With HSE06, we obtain for MgSeO4·2H2O (space group R3) a calculated least direct gap of 6.06 eV.

Measurements on CaAl2S4 (Fddd) find a band gap of 4.83 eV (single crystal, 13 K, optical absorption). With HSE06, we obtain for CaAl2S4 (space group I422) a calculated least direct gap of 4.80 eV.

Calculations on YAlO3 (space group Ia-3) with HSE06 yield a calculated least direct gap of 6.17 eV.

Calculations on 1T-VS2 (space group P-3m1) with HSE06 yield a calculated least direct gap of 0.83 eV.

With HSE06, we obtain for ZnAl3SnP5 (space group P1) a calculated least direct gap of 2.61 eV and a calculated band gap with spin-orbit coupling of 2.14 eV.

With HSE06, we obtain for BaTbCuSeS2 (space group Pnma) (remark: 4f levels left out) a calculated least direct gap of 1.95 eV and a calculated band gap with spin-orbit coupling of 1.93 eV.

With r2SCAN+rVV10, we obtain for Y7Sb3Se6 (space group P-31m) a calculated least direct gap of 1.27 eV.

Calculations on W(N3)6 (space group P-3) with HSE06 yield a calculated least direct gap of 2.73 eV and a calculated band gap with spin-orbit coupling of 2.66 eV.

Calculations on V2TeO7 (space group P2_12_12_1) with HSE06 yield a calculated least direct gap of 3.61 eV and a calculated band gap with spin-orbit coupling of 3.59 eV.

Experimentally, TiS3 (P21/m) has a band gap of 1.3 eV. Calculations on TiS3 (space group P2_1/m) with HSE06 yield a calculated least direct gap of 1.10 eV.

Calculations on tetragonal SiS2 with HSE06 yield a calculated least direct gap of 4.15 eV.

Calculations on Mg3WO6 (space group Pc) with r2SCANh yield a calculated least direct gap of 4.65 eV and a density of 5.79 g/cm³.

With HSE06, we obtain for Al5P3Te3 (space group P63) a calculated least direct gap of 2.06 eV and a calculated band gap with spin-orbit coupling of 1.99 eV.

Calculations on Mg2GeTe4 (space group I-4) with HSE06 yield a calculated least direct gap of 1.72 eV.

Calculations on TlGdSe2 (space group P6_3/mmc) with HSE06 yield a calculated least direct gap of 2.01 eV and a calculated band gap with spin-orbit coupling of 1.68 eV.

With r2SCAN, we obtain for KMnS2 (space group I-42d) a calculated least direct gap of 0.46 eV.

Calculations on B4AsP3 (space group Pmn2_1) with HSE06 yield a calculated least direct gap of 1.82 eV, a calculated band gap with spin-orbit coupling of 1.66 eV, a density of 3.64 g/cm³ and an energy above competing phases of 22 meV/atom.

Calculations on calcite-type InBO3 (space group R-3c) with HSE06 yield a calculated least direct gap of 5.19 eV.

With HSE06, we obtain for Mg30Zn8ZrO40 (space group P3) a calculated least direct gap of 3.87 eV and a calculated band gap with spin-orbit coupling of 3.86 eV.

Calculations on MgZrF6 (space group R-3) with HSE06 yield a calculated least direct gap of 9.25 eV.

With HSE06, we obtain for H6SiC2P2O6 (space group R-3) a calculated least direct gap of 6.92 eV.

With HSE06, we obtain for ScInN2 (space group R-3m) a calculated least direct gap of 3.69 eV and a calculated band gap with spin-orbit coupling of 3.06 eV.

With HSE06, we obtain for Mg3SeS2 (space group Cmcm) a calculated least direct gap of 4.07 eV.

With HSE06, we obtain for In2GaAlO6 (space group Cm) a calculated least direct gap of 3.95 eV and a calculated band gap with spin-orbit coupling of 3.86 eV.